BeZnSe2 (Pmc21, no. 26) / evGW0@r2SCAN / calculated largest E_g near the Fermi energy 3.860 eV / calculated energy gap between occupied and unoccupied states 3.860 eV
PbBiO2F (P21/m), neutral F vacancy, 30-atom cell / HSE06 (remark: doubtful: a missing or small moment may come from starting with too little spin, or none) / calculated largest E_g near the Fermi energy 2.621 eV / calculated energy gap between occupied and unoccupied states 0.000 eV / cell spin magnetic moment 0.000 Bohr magnetons / maximum site-projected spin moment 0.000 Bohr magnetons
BaHBr2 (P2/m) / B3PW91 / calculated largest E_g near the Fermi energy 6.271 eV / calculated energy gap between occupied and unoccupied states 6.271 eV
Na2Ga2GeS6 (Fdd2, no. 43), neutral interstitial sodium, simulation box of 44 atoms / HSE06 / calculated largest E_g near the Fermi energy 2.522 eV / calculated energy gap between occupied and unoccupied states 0.965 eV / cell spin magnetic moment 1 Bohr magnetons / maximum site-projected spin moment 0.194 Bohr magnetons; vs lab value: undoped Na2Ga2GeS6 (Fdd2): band gap 3.1 eV
Sr3GeSe4 (Pmn21, no. 31) / HSE06 / calculated largest E_g near the Fermi energy 2.567 eV / calculated energy gap between occupied and unoccupied states 2.567 eV
Sn3GeS4Se4, sheet / HSE06 / calculated largest E_g near the Fermi energy 1.233 eV / calculated energy gap between occupied and unoccupied states 1.233 eV
Ag2HgSnS4 (Pmn21, no. 31), substitutional indium impurity at the tin site, 1 out of 4 / r2SCAN+D3(BJ)-ATM / calculated largest E_g near the Fermi energy 0.416 eV / calculated energy gap between occupied and unoccupied states 0.000 eV; vs lab value: undoped Ag2HgSnS4 (wurtzite-stannite, Pmn21): band gap 1.32 eV
Ga7AlN6P2 (Pm, no. 6), neutral phosphorus-site vacancy (next to 4 Ga), simulation box of 32 atoms / GGA-PBEsol / calculated largest E_g near the Fermi energy 0.974 eV / calculated energy gap between occupied and unoccupied states 0.000 eV
BaP3 (C2/m), Sn substituting for P (3-fold site), 1 in 24 / DD-r2SCANH / calculated largest E_g near the Fermi energy 0.717 eV / calculated energy gap between occupied and unoccupied states 0.000 eV
Cd5HgSe6 (R3, no. 146), substitutional antimony impurity at the selenium site (site 3 of 4), 1 out of 12 / HSE06 / calculated largest E_g near the Fermi energy 0.685 eV / calculated energy gap between occupied and unoccupied states 0.000 eV
Li2Ag2TiS4 (I-42m), Sb substituting for Ti, 1 in 4 / r2SCAN+D3(BJ)-ATM / calculated largest E_g near the Fermi energy 0.897 eV / calculated energy gap between occupied and unoccupied states 0.388 eV
monoclinic ZnMoO4, substitutional copper impurity at the zinc site, 1 out of 4 / HSE06 (remark: doubtful) / calculated largest E_g near the Fermi energy 2.886 eV; vs lab value: undoped ZnMoO4 (wolframite, P2/c): band gap 3.22 eV
Cd3STe2 (P3m1, no. 156), neutral sulfur-site vacancy (site 1 of 2), simulation box of 48 atoms / r²SCAN / calculated largest E_g near the Fermi energy 0.910 eV / calculated energy gap between occupied and unoccupied states 0.910 eV
Li4Ca2MgSi2N6 (C2/m, no. 12) / HSE06 / calculated largest E_g near the Fermi energy 4.588 eV / calculated energy gap between occupied and unoccupied states 4.588 eV
Na2WO4 (I41/amd, no. 141), substitutional niobium impurity at the tungsten site, 1 out of 4 / HSE03 / calculated largest E_g near the Fermi energy 5.276 eV / calculated energy gap between occupied and unoccupied states 0.297 eV / cell spin magnetic moment 1 Bohr magnetons / maximum site-projected spin moment 0.238 Bohr magnetons
Cs2PbTe2 (C2/c, no. 15), substitutional phosphorus impurity at the tellurium site, 1 out of 12 / r2SCAN+rVV10 / calculated largest E_g near the Fermi energy 1.438 eV / calculated energy gap between occupied and unoccupied states 0.355 eV
KCu2BiCl6 (R-3, no. 148) / DD-PBE0 / calculated largest E_g near the Fermi energy 4.511 eV / calculated energy gap between occupied and unoccupied states 4.511 eV
CoTeBr (C2/m, no. 12), neutral cobalt on the tellurium site, simulation box of 36 atoms / rVV10 / calculated largest E_g near the Fermi energy 0.255 eV / calculated energy gap between occupied and unoccupied states 0.255 eV
double perovskite MgLa2TiO6, substitutional silicon impurity at the oxygen site (site 3 of 3), 1 out of 24 / HSE06 / calculated largest E_g near the Fermi energy 2.053 eV / calculated energy gap between occupied and unoccupied states 1.690 eV / cell spin magnetic moment 2 Bohr magnetons / maximum site-projected spin moment 0.626 Bohr magnetons
MgCd3S3Se (Cm, no. 8) / GGA-PBEsol / calculated largest E_g near the Fermi energy 1.183 eV / calculated energy gap between occupied and unoccupied states 1.183 eV
rutile SnO2 (P42/mnm, no. 136), substitutional zirconium impurity at the tin site, 1 out of 8 / DD-r2SCANH / calculated largest E_g near the Fermi energy 4.138 eV / calculated energy gap between occupied and unoccupied states 4.138 eV; vs lab value: undoped SnO2 (P42/mnm): band gap 3.6 eV (bulk)
ordered ZnSe0.5Te0.5 (P3m1, no. 156), substitutional sulfur impurity at the tellurium site (site 3 of 4), 1 out of 12 / GGA-PBEsol / calculated largest E_g near the Fermi energy 0.517 eV / calculated energy gap between occupied and unoccupied states 0.517 eV; vs lab value: undoped ZnSe0.5Te0.5 (alloy, F-43m): band gap 2.12 eV
RbNa4I5 (C2/m) / HSE06 / calculated largest E_g near the Fermi energy 4.589 eV / calculated energy gap between occupied and unoccupied states 4.589 eV
chalcopyrite MgSiP2 (I-42d), Ti substituting for Mg, 1 in 8 / DD-r2SCANH / calculated largest E_g near the Fermi energy 1.177 eV / calculated energy gap between occupied and unoccupied states 1.177 eV / cell spin magnetic moment 2 Bohr magnetons / maximum site-projected spin moment 1.464 Bohr magnetons; vs lab value: undoped MgSiP2 (chalcopyrite, I-42d): band gap 2.03 eV (298 K, pseudodirect, E perpendicular to c, photoconductivity)
Na2ZnSi2O6 (Fdd2, no. 43), substitutional selenium impurity at the oxygen site (site 2 of 3), 1 out of 24 / GGA-PBEsol / calculated largest E_g near the Fermi energy 3.020 eV / calculated energy gap between occupied and unoccupied states 3.020 eV
CaIn2Te4 (Cccm, no. 66), substitutional bromine impurity at the tellurium site (site 2 of 2), 1 out of 16 / r2SCAN+D3(BJ)-ATM / calculated largest E_g near the Fermi energy 0.852 eV / calculated energy gap between occupied and unoccupied states 0.000 eV
In4Ga3Sb7 (R3, no. 146) / HSE06 / calculated largest E_g near the Fermi energy 0.424 eV / calculated energy gap between occupied and unoccupied states 0.424 eV
Al8PAs5Sb2 (Pm, no. 6), neutral arsenic on the aluminum site (site 2 of 8), simulation box of 48 atoms / RS-DDH / calculated largest E_g near the Fermi energy 1.042 eV / calculated energy gap between occupied and unoccupied states 1.042 eV
CsZn4P2As (P4/mmm, no. 123), substitutional boron impurity at the zinc site, 1 out of 16 / HSE06 / calculated largest E_g near the Fermi energy 0.207 eV / calculated energy gap between occupied and unoccupied states 0.000 eV
ScSe2, neutral selenium-site vacancy (3-fold site) in a sheet, simulation box of 36 atoms / HISS / calculated largest E_g near the Fermi energy 2.819 eV / calculated energy gap between occupied and unoccupied states 2.819 eV
ilmenite-type MgTiO3, substitutional chromium impurity at the magnesium site, 1 out of 14 / HSE06 / calculated largest E_g near the Fermi energy 2.466 eV / cell spin magnetic moment 4 Bohr magnetons / maximum site-projected spin moment 3.318 Bohr magnetons; vs lab value: undoped MgTiO3 (geikielite, R-3): band gap 3.7 eV
Cd2HgTe3 (P-4m2, no. 115), neutral tellurium-site vacancy (site 2 of 3), simulation box of 24 atoms / v2-sregTM / calculated largest E_g near the Fermi energy 1.045 eV / calculated energy gap between occupied and unoccupied states 1.045 eV